Simulation summary

Compound	Space group	Case	Functional	Remark	Result	experimental value
ScNbO4	P-4m2	-	HSE06	-	calculated VBM–CBM gap 3.31 eV	ScNbO4 (monoclinic wolframite-type, P2/c): band gap 4.8 eV (powder, UV-vis diffuse reflectance)
GeTeO4	Cmmm	-	PBE+SOC	-	calculated Eg (direct) 1.641 eV	-
ordered ZnS₀.₂₅Se₀.₇₅	R3m	-	LAK	-	calculated Eg (direct) 2.450 eV	-
C54 TiSi2	Fddd	-	GGA-PBEsol	-	unit-cell parameter a 4.762 Å; length of lattice vector b 8.182 Å; c 8.496 Å; crystal density 4.175 g/cm³; average nearest-neighbor distance 2.523 Å; minimum first-shell coordination distance d_min of Si 2.516 Å	a = 4.8, b = 8.268, c = 8.552 Å (diffraction, on the paper's own axes), density 4.07 g/cm³
Cr3Ge	Pm-3n	-3% uniaxial strain along [110]	GGA-PBE	-	DOS within ~0.2 eV of EF 0.774 states/eV per atom; E_strain 11.69 meV atom⁻¹; axial stress under uniaxial loading (tensile positive) -10.55 GPa	-
TiMoCo₂Al₄	Pmm2	-	GGA-PBE	-	unit-cell parameter a 3.721 Å; length of lattice vector b 3.870 Å; c 7.899 Å; crystal density 5.395 g/cm³; average nearest-neighbor distance 2.627 Å	-
La₂YLuO₆	Pm	-3.6% strain along [010], no Poisson relaxation	GGA-PBE	-	calculated VBM–CBM gap 4.12 eV	-
B6N5Sb	R32	-	GFN1-xTB (tight binding)	doubtful: it relaxed to a cell whose proportions differ from the given one's by over 8%	bulk modulus B 136 GPa	-
Sr2ZrTiO6	I4/m	+1% uniaxial strain along [001]	HSE03	-	calculated Eg (direct) 3.953 eV	-
MnNbC2	Amm2	-	r²SCAN	-	calculated VBM–CBM gap 0.00 eV	-
HfPbSi₄N₈	Pm	-	HSE06	-	calculated Eg (direct) 2.256 eV	-
Hf₂ZrCrN₄	Pmm2	-	GGA-PBEsol	-	magnetic moment 0.32 μ_B/atom	-